Pd2ThSi2 (I4/mmm), (001)-plane biaxial strain: +0.8% / GGA-PBEsol (remark: without LO-TO splitting) / ω_max(Γ) 420 1/cm
NiSi2 (Fm-3m), under 4 GPa / GGA-PBEsol (remark: without LO-TO splitting) / ω_max(Γ) 346 1/cm
ordered AlP0.75As0.25 (Cm), (001)-plane biaxial strain: +2.4% / GGA-PBE (remark: without LO-TO splitting) / ω_max(Γ) 407 1/cm
ZrWMoC2 (R3m) / PET-OMat-S (machine-learned potential) (remark: without LO-TO splitting) / ω_max(Γ) 600 1/cm
PdAg3 (I4/mmm), +1.5% uniaxial strain along [001] / PET-OMat-S (machine-learned potential) (remark: without LO-TO splitting) / ω_max(Γ) 170 1/cm
cinnabar CdTe (P3221), on the lattice of HgTe / GGA-PBEsol (remark: without LO-TO splitting) / ω_max(Γ) 177 1/cm [expt.: unstrained CdTe (F-43m): highest zone-centre phonon 141 cm⁻¹ (Raman scattering)]
wurtzite GaSb (P63mc) / SevenNet-l3i5+D3(BJ) (machine-learned potential) (remark: without LO-TO splitting) / ω_max(Γ) 189 1/cm [expt.: GaSb (F-43m): highest zone-centre phonon 226 cm⁻¹ (by Raman scattering, on a bulk sample)]
Ba4GeSeTe4 (R3m) / MACE-MPA-0 (machine-learned potential) (remark: without LO-TO splitting) / ω_max(Γ) 137 1/cm